First-principles data

Formula & Space group & Case & measured & Functional & Remark & Result \\
\hline
ζ′-Au₅Sn & - & -1.5% biaxial strain in the (0001) plane & unstrained Au5Sn (R32): volume = 17.88 Å³/atom (diffraction) & PET-OMAD-S (machine-learned potential) & - & cell volume per atom 17.7 Å³ per atom \\
VS₂ & No. 164 & +1.2% biaxial strain in the (0001) plane & - & PBE+D3(BJ) & - & density of states at the Fermi level 0.761 states/eV per atom; average Fermi velocity 3.229 10⁵ m/s; E_strain 3.023 meV per atom; half-trace of the in-plane stress tensor (compression negative) 2.504 GPa \\
CdSnSeTe & P3m1 & - & - & GGA-PBE & - & lowest q = 0 optical phonon frequency ν_opt (minus sign if imaginary) 41.89 cm^-1 \\
Pt₂CoNiSi₄ & No. 6 & - & - & MACE-MPA-0 (machine-learned potential) & - & shear modulus (VRH average) 77.70 GPa; VRH-averaged elastic modulus E 204.1 GPa; isotropic Poisson ratio (VRH) 0.313; longitudinal wave velocity of the polycrystalline aggregate 5.503 km s⁻¹; isotropic aggregate V_S 2.870 km s⁻¹; Debye characteristic temperature from elastic data 400.1 K \\
Sn₂HgN₂ & No. 99 & - & - & PET-OMAD-S (machine-learned potential) & - & cell volume per atom 19.6 Å³ per atom \\
rock-salt NbC & - & -2.4% biaxial strain in the (001) plane, other dimensions held & unstrained NbC (Fm-3m): zone-centre TO phonon = 17 THz (zone-centre optical mode, TO and LO not distinguished) & GGA-PBEsol & without LO-TO splitting & highest phonon wavenumber at q = 0 (without LO–TO splitting) 623 cm^-1 \\
PbHfO2S & P4/mmm & - & - & LAK & - & cell volume per atom 17.7 Å³ per atom \\
1T-HfS2 & P-3m1 & - & - & HSE06@PBE & - & theoretical minimum direct band gap 2.785 eV \\
GaAl₂AsSb₂ & No. 6 & - & - & GW (G0W0 from PBEsol) & - & theoretical VBM–CBM gap 0.99 eV \\
Os₄Hg₃Si₃ & No. 12 & - & - & PET-MAD-S 1.6 (machine-learned potential) & - & formation energy from the elements 0.21 eV/atom \\
HfGeSi₂O₈ & No. 12 & - & - & HSE06@PBE & - & theoretical VBM–CBM gap 5.20 eV \\
Pb₂TiSnO₆ & No. 25 & - & - & DFT-LDA & - & lowest q = 0 optical phonon frequency ν_opt (minus sign if imaginary) -26.44 cm^-1 \\
YHfFe₄ & No. 216 & spins alternating (001) planes & - & GGA-PBEsol & - & net spin moment 0.00 μB/atom \\
Co₃Bi₄O₆F₆ & No. 1 & - & - & PBE+U & - & cell volume per atom 15.2 Å³ per atom \\
MgHgSe₂ & No. 156 & - & - & r²SCAN+D4 & without LO-TO splitting & highest phonon wavenumber at q = 0 (without LO–TO splitting) 275 cm^-1 \\
Mg4GeSiO8 & P3m1 & - & - & GGA-PBEsol & - & lattice parameter a 5.968 Å; lattice parameter c 4.871 Å; crystal density 3.602 g cm⁻³; average nearest-neighbor distance ⟨d_NN⟩ 1.808 Å; shortest Mg nearest-neighbour distance 2.019 Å; longest Mg–neighbour distance in the first coordination sphere 2.241 Å \\